First-principles data

(310)-oriented MgBeH₄ surface in I4₁/amd, no. 141
functional: r²SCAN+rVV10
specific surface energy: 0.53 J/m^2

TiGeO₃ in R3̄, no. 148
functional: r²SCAN
magnetization M: 0.00 Bohr magnetons per atom

Pd₈O₄BrCl₇ in Pmm2, no. 25
functional: r²SCAN
density ρ: 5.13 g/cc
energy relative to competing phases: 29 meV per atom
cohesion energy: 3.32 eV atom⁻¹

(SF₃)(BF₄) (trifluorosulfonium tetrafluoroborate) in P6₃mc, no. 186, (101̄1) surface
functional: r²SCAN+rVV10
specific surface energy: 0.17 J/m^2

SrZn₂Sb₂ in P3̄m1, no. 164
functional: HSE
theoretical smallest direct gap: 0.38 eV
expt.: band gap = 0.27 eV (polycrystal, thermal gap from the Seebeck maximum)

ZrNbAs in Pnma, no. 62
functional: r²SCAN
ΔH_f: -0.99 eV atom⁻¹

VOF in I4/m
functional: r²SCAN+U, from the elastic constants
polycrystalline P-wave velocity V_P: 6.31 km/s
shear-wave speed in the polycrystal: 2.99 km/s
Debye temperature θ_D calculated from elastic constants: 403 K

(212)-oriented Cu₂AuVSe₄ surface in P4̄2c, no. 112
functional: r²SCAN
remark: may be polar
specific surface energy: 0.53 J/m^2

(0001)-oriented ScAl₃O₆ surface in R3, no. 146
functional: r²SCAN
specific surface energy: 1.74 J/m^2

BeSiSb₂ in I4̄2d, no. 122
functional: r²SCAN+rVV10
density ρ: 4.79 g/cc
energy relative to competing phases: 39 meV per atom
cohesion energy: 3.53 eV atom⁻¹

(201)-oriented CsRbHfMoN₄ surface in P2₁3, no. 198
functional: r²SCAN
specific surface energy: 1.44 J/m^2

(103̄)-oriented Ga₂Al₃BiSb₃As surface in P1, no. 1
functional: r²SCAN
specific surface energy: 0.60 J/m^2